Simulation summary

formula & space group & case & functional & remark & result & observed \\
\hline
Ca2CuO3 & Immm & - & vdW-DF3-opt2 & - & compressional wave velocity v$_{p}$ 7.02 km/s; transverse sound velocity 3.98 km/s; Debye temperature T$_{D}$ 558 K & Debye temperature 513 K (polycrystal, calorimetric, heat capacity fit) \\
AgPd(IO3)3 & P-1 & on the r2SCAN structure & r²SCANh & - & calculated min. direct gap 2.89 eV & - \\
HgCr2Se4 & Fd-3m & - & PBE0 & - & calculated bandgap energy 1.06 eV & band gap 0.3 eV (20 K, ARPES) \\
Ni2HfGa & Fm-3m & - & r²SCANh & - & V/N 13.6 A^3/atom & volume 13.81 Å³/atom (diffraction) \\
HgIn2Te4 & I-42m & on the r2SCAN+rVV10 structure & r²SCANh & - & calculated bandgap energy 1.33 eV & band gap 0.9 eV (defect stannite, single crystal, 300 K, direct, E perpendicular to c, electroreflectance) \\
berthierite (FeSb$_{2}$S$_{4}$) & - & - & PBE0 & - & Debye temperature T$_{D}$ 231 K & Debye temperature 247 K (orthorhombic berthierite, ceramic, calorimetric, heat capacity below 6 K) \\
InAlP$_{2}$ & No. 122 & - & r²SCAN0 & - & V/N 22.6 A^3/atom & - \\
rhombohedral Sb & - & - & r²SCANh & - & bulk modulus B 35 GPa & bulk modulus 38 GPa (adiabatic, ultrasonics) \\
GdAs & No. 225 & - & HSE06+D3 & - & ΔE$_{f}$ -1.78 eV per atom & formation enthalpy -74.4 kcal/mol, or -1.61 eV/atom (NaCl structure) \\
KIn(TeO$_{3}$)$_{2}$ & No. 62 & - & r²SCANh & - & ΔE$_{f}$ -1.48 eV per atom & - \\
pyrite-type RhSe$_{2}$ & - & - & HSE06+D3 & - & calculated bandgap energy 0.00 eV & RhSe2 (phase not stated): optical gap 0.6 eV (300 K, direct) \\
Mo5Ge3 & P63/mcm & - & revTPSS & - & μ$_{spin}$(Mo) 0.00 μ_B & - \\
pyrochlore Sn$_{2}$Ta$_{2}$O$_{7}$ & - & - & vdW-DF-cx & - & V/N 13.6 A^3/atom & volume 13.04 Å³/atom (diffraction) \\
ceria (CeO$_{2}$) & No. 225 & - & revPBE & - & lattice parameter a 5.494 angstrom & a = 5.411 Å (fluorite, powder, after six TPR/OSC redox cycles, XRD) \\
Gd$_{2}$CuO$_{4}$ & No. 139 & - & HSEsol & - & calculated bandgap energy 2.37 eV & optical gap 1.36 eV \\
rock-salt NaBr & - & - & r²SCAN+D3 & - & ν$_{TO}$(Γ) 150 cm-1 & zone-centre TO phonon 135 cm⁻¹ (far-infrared spectroscopy) \\
TlTiO(PO$_{4}$) & No. 33 & - & r²SCAN+D4 & - & static k value 27.4 & - \\
Ti$_{3}$GeC$_{2}$ & No. 194 & - & revPBE+D3 & the same as without the splitting, since it is a metal in revPBE+D3 & maximum Gamma-point phonon wavenumber with the LO-TO correction 699 cm-1 & - \\
La$_{4}$FeSb$_{2}$Se$_{10}$ & No. 57 & - & DFT-r2SCAN & - & lattice parameter a 15.702 angstrom; lattice parameter b 7.995 angstrom; length of lattice vector c 13.938 angstrom & a = 15.596, b = 7.869, c = 13.96 Å (293 K, diffraction, on the paper's own axes) \\
Ni$_{3}$V$_{2}$O$_{8}$ & No. 64 & - & DFT-r2SCAN & - & V/N 10.5 A^3/atom & volume 10.65 Å³/atom (diffraction) \\
Cr$_{5}$Ge$_{3}$ & No. 140 & - & r²SCAN0 & - & V/N 15.9 A^3/atom & - \\
Heusler Ru$_{2}$MnGe & - & - & revTPSS & - & V/N 13.1 A^3/atom & - \\
Pd2MnSn & Fm-3m & - & revPBE+D3 & - & lattice parameter a 6.313 angstrom & a = 6.383 Å (L2_1) \\
monoclinic W$_{18}$O$_{49}$ & - & - & PBE+D3 & - & μ$_{spin}$(W) 0.00 μ_B & - \\
beta-Nb$_{3}$Br$_{8}$ & - & - & HSEsol & - & calculated min. direct gap 1.18 eV & optical gap 0.37 eV (layer-dimerized low-temperature phase, single crystal, FTIR transmission spectroscopy) \\
IrS$_{2}$ & No. 62 & - & HSEsol & - & ΔE$_{f}$ -0.63 eV per atom & formation enthalpy -138 kJ/mol \\
LiAlSi2O6 & C2/c & - & PBE0 & - & bulk modulus B 144 GPa & bulk modulus 138.3 GPa (low-pressure clinopyroxene C2/c, single crystal, single-crystal X-ray diffraction compression) \\
ScNi & Pm-3m & - & PET-OMATPES (a learned potential that was trained on r²SCAN), at its own relaxed structure and not DFT's & - & V/N 15.7 A^3/atom & volume 15.94 Å³/atom (diffraction) \\
CsTbCdSe$_{3}$ & No. 63 & on the r2SCAN+rVV10 structure & PBE0 & 4f levels left out & calculated bandgap energy 3.76 eV & band gap 2.6 eV (single crystal, (001) face) \\
Lu & P63/mmc & - & vdW-DF2 & - & μ$_{spin}$(Lu) 0.00 μ_B & - \\
CdI2-type CoBr$_{2}$ & - & - & r²SCAN+rVV10 & - & second-order elastic constant C$_{33}$ 28.2 GPa; second-order elastic constant C$_{44}$ 7.0 GPa; second-order elastic constant C$_{66}$ 23.1 GPa & - \\
tetragonal WB & - & - & DFT-r2SCAN & - & ΔE$_{f}$ -0.38 eV per atom & formation enthalpy -63 kJ/mol (α, tetragonal Bg α-MoB-type, 298 K) \\